Task: estimate the MEAM (force field) result for Ni5 V1 (#12) (uniaxial strain ε = +1% along [001]) (remark: without LO-TO splitting).
Answer: highest zone-center phonon 438 cm-1

Task: estimate the r2SCAN+rVV10 result for Mn1 Pb1 Se1 Te1 (#31) (remark: not the ground state; without LO-TO splitting).
Answer: highest zone-center phonon 216 cm-1

Q: What does rVV10 give for Mo2 Nb1 Se2 Te4 (#156) (remark: without LO-TO splitting)?
A: The highest zone-center phonon is 271 cm-1.

Q: What does r²SCAN give for tetragonal Cu2CdGeSe4 (uniaxial strain ε = +0.8% along [100]) (remark: without LO-TO splitting)?
A: The highest zone-center phonon is 263 cm-1.
In experiments on unstrained Cu2CdGeSe4 (Pmn21), the highest zone-centre phonon is 277 cm⁻¹ (powder, 295 K, micro-Raman).

Q: What does GGA-PBEsol give for Ca1 Mg3 N6 P2 (#1) (remark: without LO-TO splitting)?
A: The highest zone-center phonon is 999 cm-1.

Task: estimate the GGA-PBEsol result for As1 Bi1 In2 (#122) (remark: without LO-TO splitting).
Answer: highest zone-center phonon 206 cm-1

Q: What does MACE-MPA-0 (machine-learned potential) give for Ba2Pd3 (Immm) (remark: without LO-TO splitting)?
A: The highest zone-center phonon is 136 cm-1.

Q: What does HISS give for Nb2 V1 (#139) (lattice fixed to that of VMo2) (remark: without LO-TO splitting)?
A: The highest zone-center phonon is 254 cm-1.

Q: What does r²SCAN give for ordered In0.2Ga0.8Sb (#160) ((0001)-plane biaxial strain: +2.4%, cell clamped out of plane) (remark: without LO-TO splitting)?
A: The highest zone-center phonon is 210 cm-1.

Q: What does rVV10 give for Cu1 I1 (#67) (remark: without LO-TO splitting)?
A: The highest zone-center phonon is 233 cm-1.
Experiment gives Cu1 I1 (zinc blende (gamma), F-43m) a highest zone-centre phonon of 133.3 cm⁻¹ (single crystal, 10 K, first-order Raman scattering).

Q: What does optB86b-vdW give for Au3In (Pm-3m) (remark: without LO-TO splitting)?
A: The highest zone-center phonon is 135 cm-1.

Q: What does GGA-PBEsol give for TiPtSi (F-43m) (remark: without LO-TO splitting)?
A: The highest zone-center phonon is 295 cm-1.

Q: What does CHGNet 0.3.0 (machine-learned potential) give for F6 Li1 Ru1 (#149) (+1% equibiaxial strain in (11-20)) (remark: without LO-TO splitting)?
A: The highest zone-center phonon is 592 cm-1.

Q: What does MACE-MPA-0 (machine-learned potential) give for Ni2 Sn3 (#164) (lattice fixed to that of Ni2In3) (remark: without LO-TO splitting)?
A: The highest zone-center phonon is 198 cm-1.

Q: What does r²SCAN give for Ag2 Lu1 Se6 Sr2 Y1 (#8) (remark: without LO-TO splitting)?
A: The highest zone-center phonon is 200 cm-1.

Task: estimate the r²SCAN result for Hg1 La1 Mg2 P3 (#194) (+2.4% strain along [11-20], no Poisson relaxation) (remark: without LO-TO splitting).
Answer: highest zone-center phonon 384 cm-1